compound  symmetry  system  functional  remark  computed electronic band gap [eV]  expt.
MnPt$_{2}$Sn$_{4}$(0001) surface  R$\bar{3}$m  d$_{slab}$ = 9.1 Å  HSE06 hybrid DFT  -  0.00  -
ordered Cd$_{0.75}$Zn$_{0.25}$Te  Cm  -  HSEsol  -  1.57  -
ordered SnS$_{0.5}$Se$_{1.5}$  Cm  -  LAK  -  1.39  -
Mg$_{4}$CuGa(001) surface  C2/c  d$_{slab}$ = 4.8 Å  HSE06 hybrid DFT  -  0.00  -
α-Sr2VO4  I4/mmm  (100) surface, 7.6 Å film  HSE12s  doubtful  1.13  Sr2VO4 (I4/mmm): band gap = 0.2 eV (film, optical conductivity)
YCoRuGe2  I-4m2  (100) surface, 10.1 Å film  rev-vdW-DF2  -  0.00  -
Cs$_{5}$AgBr$_{4}$(110) surface  I4/mmm  d$_{slab}$ = 14.5 Å  r2SCAN meta-GGA  -  2.12  -
MoAl4  I4/m  (101) surface, 12.4 Å film  DFT (PBEsol)  -  0.00  -